Calculated properties

Q: What does DFT (PBE) give for tetragonal strontium ruthenium niobium oxide Sr2RuNbO6 (P4/mmm) (uniaxial [110] strain of -2%)?
A: The volume is 13 Å³ per atom.

Q: What does r2SCAN meta-GGA give for tetragonal cesium lead tin bromide Cs2PbSnBr6 (I4/mmm)?
A: The volume is 41 Å³ per atom.

Q: What does EAM (force field) give for monoclinic intermetallic W2Mo5 (C2/m)?
A: The volume is 16 Å³ per atom.

Task: estimate the PBE+D3(BJ) result for CdI2-type HfSe2.
Answer: volume 24 Å³ per atom

Task: estimate the rev-vdW-DF2 result for hexagonal B2NAs (P-6m2).
Answer: volume 15 Å³ per atom

Task: estimate the GFN1-xTB (tight binding) result for B20 CoSi.
Answer: volume 11 Å³ per atom

Q: What does PET-OMat-S (machine-learned potential) give for hcp Hf (P63/mmc)?
A: The volume is 22 Å³ per atom.
When Hf (P63/mmc) is measured, the volume is 22.38 Å³/atom (diffraction).

Task: estimate the r2SCAN meta-GGA result for tetragonal cobalt fluoride CoF2 (P42/mnm).
Answer: volume 12 Å³ per atom
When it is measured, the volume is 11.69 Å³/atom (diffraction).

Q: What does PET-OMAD-S (machine-learned potential) give for trigonal hafnium titanium niobium nitride HfTiNbN3 (P3m1)?
A: The volume is 10 Å³ per atom.

Task: estimate the rVV10 result for monoclinic zirconium palladium sulfide ZrPdS4 (P2/m) ((100)-plane biaxial strain: +1.2%).
Answer: volume 21 Å³ per atom

Task: estimate the DFT-LDA result for AlB4N5 (Cm) (at 4 GPa).
Answer: volume 8 Å³ per atom

Q: What does PET-OMAD-S (machine-learned potential) give for α-CsSnI3?
A: The volume is 46 Å³ per atom.
When CsSnI3 (Pnma) is measured, the volume is 43.59 Å³/atom (300 K, diffraction).

Q: What does DFT (PBEsol) give for MgGeP2 (Pna21)?
A: The volume is 22 Å³ per atom.

Task: estimate the MACE-MPA-0 (machine-learned potential) result for Ba2BiTaO6 (R-3).
Answer: volume 16 Å³ per atom

Task: estimate the r2SCAN meta-GGA result for orthorhombic titanium vanadium molybdenum nitride Ti2VMoN2 (Imm2).
Answer: volume 12 Å³ per atom

Q: What does PBE+U give for tetragonal thulium europium boride TmEuB12 (P4/mmm)?
A: The volume is 10 Å³ per atom.

Task: estimate the PET-OMat-S (machine-learned potential) result for hexagonal palladium silicide Pd2Si (P63/mmc) (pressure: 3 GPa).
Answer: volume 14 Å³ per atom
Experiment gives Pd2Si (P-62m) at ambient pressure a volume of 13.94 Å³/atom (diffraction).

Q: What does DFT (PBE) give for rhombohedral ordered Sn0.5Ge0.25Si0.25 (R3m) (uniaxial [11-20] strain of -1.2%)?
A: The volume is 29 Å³ per atom.

Q: What does MACE-MPA-0 (machine-learned potential) give for fluorite-type SnO2 (Fm-3m)?
A: The volume is 11 Å³ per atom.
Experimentally, SnO2 (P42/mnm) has a volume of 11.92 Å³/atom (diffraction).

Q: What does PET-OMat-S (machine-learned potential) give for trigonal intermetallic Pd3AuSn2 (P-3m1) (uniaxial [1-100] strain of +2%)?
A: The volume is 18 Å³ per atom.

Task: estimate the DFT (PBE) result for rock salt EuS (uniaxial [111] strain of +0.8%).
Answer: volume 25 Å³ per atom
Experiment gives unstrained EuS (Fm-3m) a volume of 26.58 Å³/atom (diffraction).

Q: What does DFT-LDA give for trigonal W3NbSe5Te3 (P3m1)?
A: The volume is 22 Å³ per atom.

Task: estimate the PBE+U result for orthorhombic sodium gold cobalt oxide Na4AuCoO5 (Cmcm).
Answer: volume 14 Å³ per atom
Measurements on Na4AuCoO5 (P21/m) find a volume of 12.99 Å³/atom (diffraction).

Q: What does DFT (PBEsol) give for TiAlO3 (R3c)?
A: The volume is 9 Å³ per atom.

Q: What does DFT (PBEsol) give for monoclinic ordered Cd0.5Zn0.5Te (Cm) ((001)-plane biaxial strain: +3%)?
A: The volume is 32 Å³ per atom.

Q: What does PBE+D3(BJ) give for orthorhombic AlB3N4 (Imm2) (pressure: 2 GPa)?
A: The volume is 10 Å³ per atom.

Task: estimate the DFT (PBEsol) result for orthorhombic strontium calcium bismuth oxide Sr2Ca2Bi2O (Imm2).
Answer: volume 29 Å³ per atom

Q: What does SevenNet-0 (machine-learned potential) give for 15R-ZnS (R3m) (uniaxial [1-100] strain of +0.5%)?
A: The volume is 20 Å³ per atom.
As measured, unstrained ZnS (15-layer polytype, R3m) has a volume of 19.85 Å³/atom (diffraction).

Q: What does r2SCAN meta-GGA give for trigonal silver thorium nitride Ag2ThN2 (P-3) (pressure: 6 GPa)?
A: The volume is 15 Å³ per atom.

Task: estimate the rev-vdW-DF2 result for orthorhombic hafnium zirconium niobium nitride HfZrNbN3 (Imm2) ((001)-plane biaxial strain: +0.8%).
Answer: volume 11 Å³ per atom

Q: What does MACE-MPA-0 (machine-learned potential) give for hexagonal Mo (P63/mmc)?
A: The volume is 16 Å³ per atom.
Experimentally, Mo (Im-3m) has a volume of 15.58 Å³/atom (diffraction).

Q: What does DFT (PBE) give for monoclinic hafnium tin oxide HfSnO4 (P21/c)?
A: The volume is 13 Å³ per atom.